First-principles data

We ran PET-OMat-S (machine-learned potential) on orthorhombic Cr<sub>2</sub>TaNbO<sub>8</sub> (Imm2) and found that its mean atomic volume is 11.4 Å3/atom. When hexagonal IrRhCu<sub>6</sub> (P-6m2) (4 GPa) is calculated with GGA-PBEsol, the DOS near E<sub>F</sub> (about ±0.2 eV) is 0.884 states/eV per atom. We ran GGA-PBE on cubic strontium chloride (remark: without LO-TO splitting) and found that its maximum zone-center phonon frequency (no LO-TO splitting) is 172 1/cm. We ran GGA-PBEsol on pyrochlore yttrium hafnate (Fd-3m) and found that its lowest q = 0 optical phonon frequency ν<sub>opt</sub> (minus sign if imaginary) is 47.58 1/cm. We ran MACE-MPA-0 (machine-learned potential) on Fe4Co3Pt (Cmmm) (-2% uniaxial strain along [010]) and found that its mean atomic volume is 12.3 Å3/atom. When a sheet of manganese(II) iodide (uniaxial strain of -2% parallel to the shortest primitive vector) is calculated with GGA-PBEsol, the hole effective mass m<sub>h</sub>* harmonically averaged over directions is 0.518 m₀, the largest single-site spin moment (m<sub>max</sub>) is 4.286 μ_B, the strain energy per atom is 2.024 meV per atom and the uniaxial stress as force per unit width (positive for tension) is -0.672 N/m. We ran GGA-PBE on orthorhombic KCuH<sub>2</sub>O<sub>2</sub> (Amm2) (6 GPa) and found that its a-axis length is 3.460 Å, its b is 3.676 Å, its c is 10.07 Å, its crystal density is 3.545 g/cm^3, its average distance from each atom to its closest neighbor is 1.392 Å and its mean distance between the Cu site and its first-shell neighbors is 2.011 Å. We ran GGA-PBEsol on orthorhombic barium sulfate (Cmcm) and found that its static dielectric constant is 7.0. When BaSO4 (barite, Pnma) is measured, the static permittivity is 7.7 (single crystal, principal axis 3). We ran GGA-PBE on B2 lithium auride and found that its mean atomic volume is 15.3 Å3/atom. When a sheet of cobalt chloride (uniaxially strained in-plane by +2%, normal to a shortest lattice vector) is calculated with GGA-PBE, the lowest q = 0 optical phonon frequency ν<sub>opt</sub> (minus sign if imaginary) is 146.4 1/cm. We ran LDA on hexagonal SrIn<sub>2</sub>P<sub>2</sub> (P6<sub>3</sub>/mmc) and found that its computed energy band gap is 0.20 eV. We ran HSE06@PBE on NaNbS2 (P63/mmc) (-1.2% biaxial strain in the (10-10) plane) and found that its computed energy band gap is 1.02 eV. When InF3 (Pm-3m) is calculated with HSEsol, the computed energy band gap is 5.75 eV. Experiment gives InF3 (R-3c) a band gap of 8.2 eV. When PbTiO3 (Pm-3m) (on the lattice of PbSnO3) is calculated with HSE, the computed direct band gap is 2.693 eV. When fcc cobalt is calculated with GGA-PBE, the DOS near E<sub>F</sub> (about ±0.2 eV) is 1.144 states/eV per atom, the average electron speed at the Fermi level is 3.821 10⁵ m/s, the spin polarization near E<sub>F</sub> is -73.84 % and the largest single-site spin moment (m<sub>max</sub>) is 1.715 μ_B. As measured, Co (cubic close-packed (fcc), nanocrystalline, Fm-3m) has an ordered moment of 1.8 μB (film, 21.6 nm, for Co, 300 K, SQUID magnetometry). When zinc selenide is calculated with GGA-PBE, the computed direct band gap is 1.363 eV. Experiment gives ZnSe (F-43m) a band gap of 2.82 eV (zincblende, direct).